Ni3O (P6322); DFT-PBEsol (remark: without LO-TO splitting); highest optical phonon frequency at Γ: 427 cm⁻¹
tetragonal ordered CdS0.5Se0.5 (P-4m2), (001) in-plane biaxial strain of -1.6%; revTPSS; hole effective mass (harmonic mean over directions): 0.236 m₀; strain energy E_s: 2.010 meV/atom; ⟨σ_∥⟩ (tension positive): -0.677 GPa
Ni3InN (Pm-3m), on the lattice of Ni3CdN; DFT-PBEsol; DOS near E_F (about ±0.2 eV): 0.350 states/eV per atom; maximum spin magnetic moment on a single atom: 0.000 μB; unscreened plasma energy averaged over polarisation directions: 2.975 eV; ρ × λ (directional average): 19.80 10⁻¹⁶ Ω m²
GeSiC2 (R3m); GFN1-xTB (tight binding); CBM effective mass: 0.34 m₀
B2 TiRu; PBE+SOC; DOS near E_F (about ±0.2 eV): 0.256 states/eV per atom; average band velocity magnitude at E_F: 7.012 10⁵ m/s
hcp Hf (P63/mmc), [0001], [11-20] shear strain component = +1.5%; PBE+SOC; DOS near E_F (about ±0.2 eV): 0.803 states/eV per atom; average band velocity magnitude at E_F: 3.744 10⁵ m/s
cubic BAs (F-43m), at 7.5 GPa; GLLB-SC; CBM effective mass: 0.29 m₀
tetragonal LaSnPb2 (P4/mmm); DFT-PBEsol; transverse wave speed c_T in a polycrystalline solid: 1.647 km s⁻¹; Debye temperature from elastic wave velocities: 179.8 K
AuGa2 (Fm-3m); DFT-PBEsol; DOS near E_F (about ±0.4 eV): 0.299 states/eV per atom
tetragonal Ga2AlPSb2 (I-4m2); PET-OMat-S (machine-learned potential); K_0: 52 GPa
galena (PbS), at a pressure of 1.5 GPa; DFT (r2SCAN); cell volume per atom: 26.0 Å³/atom; vs lab value: PbS (Fm-3m) at ambient pressure: volume = 25.98 Å³/atom (200 K, diffraction)
Ta3NbC2 (P3m1); PET-OMat-S (machine-learned potential); VRH shear modulus G: 107.2 GPa; polycrystalline Young's modulus (Hill): 277.8 GPa; elastic tensor component C11: 412.9 GPa; elastic tensor component C12: 116.0 GPa; elastic tensor component C13: 136.8 GPa; elastic tensor component C33: 435.3 GPa
cubic Li3Sb; DFT-PBEsol; cell volume per atom: 17.0 Å³/atom; vs lab value: volume = 17.75 Å³/atom (diffraction)
cubic ordered Hf0.75Zr0.25N (Pm-3m); PET-OMat-S (machine-learned potential); minimum optical phonon frequency ω_min at the Γ point (imaginary modes negative): 140.2 cm⁻¹
cubic TiTaNb2 (Fm-3m); WC (remark: doubtful: it includes the strain energy of another functional's geometry); E_form: 0.04 eV atom⁻¹
C15 TaV2 (Fd-3m); DFT-PBEsol; E_form: -0.11 eV atom⁻¹